trigonal BLiSe2 in P3m1 / DFT (LDA) (remark: without LO-TO splitting) / top optical phonon: 790 cm⁻¹
hexagonal PbPt6Si2 in P-62m / DFT-r2SCAN / density of states within about 0.2 eV of the Fermi level: 0.204 states/eV per atom
rhombohedral GeO6Ti2Zn in R3, biaxially strained by -3% in the (0001) plane / DFT-PBEsol / hole mass (harmonic mean over directions): 2.950 m_e
wurtzite indium phosphide in P63mc / SevenNet-0 (machine-learned potential) / elastic constant C44: 28.91 GPa / Poisson's ratio (Hill average): 0.276 / Vickers hardness (empirical estimate): 4.505 GPa / longitudinal speed of sound in a polycrystal: 4.583 km/s / transverse speed of sound in a polycrystal: 2.549 km/s / elastic Debye temperature: 283.9 K [lab value: InP (F-43m): Poisson's ratio 0.36, microindentation hardness 4.1 GPa, transverse speed of sound 3.08 km/s; InP (zincblende, F-43m): longitudinal speed of sound 5.13 km/s (300 K), Debye temperature 321 K (0 K)]
trigonal Ga2InP3 in P3m1, (11-20) in-plane biaxial strain of -3.6%, no out-of-plane cell relaxation / GW (G0W0 from LDA) / computed smallest direct gap: 1.701 eV
orthorhombic NbW in Cmmm / WC / density of states within about 0.2 eV of the Fermi level: 0.647 states/eV per atom / mean Fermi velocity: 7.278 10⁵ m/s
Pt5Ni3 in Cmm2 / DFT-PBE / longest distance from Ni to its first shell of neighbours: 2.845 Å
WC-type molybdenum mononitride, biaxially strained by -2% in the (10-10) plane / DFT-PBEsol (remark: without LO-TO splitting) / top optical phonon: 545 cm⁻¹
titanium dioxide (anatase) / DFT-PBE / density: 3.773 g/cm³ / mean distance to the nearest neighbour: 1.949 Å / lattice constant a: 3.806 Å / lattice constant c: 9.705 Å / shortest distance from Ti to another atom: 1.949 Å [lab value: density 3.9 g/cm³ (anatase, theoretical density), a = 3.782, c = 9.502 Å (anatase)]
Pt3Te2, isolated sheet, under an in-plane biaxial strain of -1% / revPBE (remark: doubtful) / density of states within about 0.2 eV of the Fermi level: 0.345 states/eV per atom
Y2ScAlN4 in R3m / MACE-MPA-0 (machine-learned potential) / shear modulus (Hill average): 104.9 GPa / Young's modulus (Hill average): 264.7 GPa / elastic constant C11: 333.0 GPa / elastic constant C12: 131.2 GPa / elastic constant C13: 90.15 GPa / elastic constant C33: 374.9 GPa
cubic Cu3MgO4 in P-43m, 12 GPa / vdW-DF-cx (remark: doubtful) / volume: 10.6 Å³ per atom
trigonal S4TaW in P-3m1 / DFT (LDA) (remark: doubtful) / density of states within about 0.4 eV of the Fermi level: 0.321 states/eV per atom
FePt3Ni2 in P2/m, -1.6% biaxial strain in the (001) plane / EAM (force field) / volume: 12.5 Å³ per atom
rhombohedral Cl3Ge2Mg2N3 in R3 / PET-OMAD-S (machine-learned potential) / lowest optical phonon at the zone centre (negative if imaginary): 83.74 cm⁻¹
high quartz (silica) / RPBE+D3 (remark: doubtful) / hole mass (harmonic mean over directions): 2.796 m_e
trigonal ordered W0.5Mo0.5Se2 in P-3m1, (0001) in-plane biaxial strain of +1.5%, no out-of-plane cell relaxation / vdW-DF-C09 / computed smallest direct gap: 1.198 eV [lab value: unstrained W0.5Mo0.5Se2 (alloy, P63/mmc): smallest direct gap 1.56 eV (optical absorption at room temperature)]
orthorhombic AgSi4 in Fmmm / PET-MAD-S 1.6 (machine-learned potential) / volume: 17.9 Å³ per atom
cubic Ag3Li4NaS4 in P-43m / MACE-MPA-0 (machine-learned potential) / energy of formation: -0.79 eV per atom
monoclinic CuF6FeRb in C2/c / PBE+U / lattice constant a: 10.11 Å / lattice constant b: 10.81 Å / lattice constant c: 7.103 Å / β of the conventional cell: 131.5 °
wurtzite gallium arsenide in P63mc, -2.4% uniaxial strain parallel to [1-100] / PBEsol+D3(BJ) / energy relative to the unstrained cell: 4.717 meV/atom / uniaxial stress, positive in tension: -2.787 GPa
Ba2SrTi3O9 in Cm / DFT-PBEsol / energy of formation: -3.20 eV per atom
monoclinic ordered Ga0.25Al0.75N in Cm, (001) in-plane biaxial strain of +2.4%, no out-of-plane cell relaxation / DFT-PBEsol / mean distance to the nearest neighbour: 1.923 Å / shortest distance from Al to its first shell of neighbours: 1.914 Å / longest distance from Al to its first shell of neighbours: 1.943 Å
monoclinic hafnium silicate (HfSiO4) in P21/c, cell parameters taken from GeSiO4 / revPBE / computed smallest direct gap: 3.843 eV
trigonal lanthanum aluminate (LaAlO3) in P3m1 / MS2 / computed band gap: 2.65 eV [lab value: LaAlO3 (perovskite, R-3c): band gap 5.6 eV]
Cu2CdZrSe4 in I-42m / DFT-r2SCAN / elastic Debye temperature: 184.5 K
B2 nickel monoaluminide, 10 GPa / DFT-r2SCAN / density of states within about 0.2 eV of the Fermi level: 0.381 states/eV per atom / mean Fermi velocity: 7.760 10⁵ m/s / melting point: 2443 K [lab value: NiAl (B2, Pm-3m) at ambient pressure: melting point 1682 °C (DTA)]
Zn5SSe3Te in Imm2, +1.5% biaxial strain in the (001) plane / DFT (LDA) / mean electron mass: 0.10 electron masses
orthorhombic O2PbSTi in Pmm2 / DFT-PBEsol / energy of formation: -1.83 eV per atom
Ba3SeTe2 in P-6m2 / PET-OMat-S (machine-learned potential) / bulk modulus: 29 GPa
monoclinic ordered W0.75Mo0.25 in P2/m / DFT-PBE / density of states within about 0.2 eV of the Fermi level: 0.491 states/eV per atom
rhombohedral ordered AlP0.4As0.6 in R3m / GFN1-xTB (tight binding) / elastic constant C44: 27.48 GPa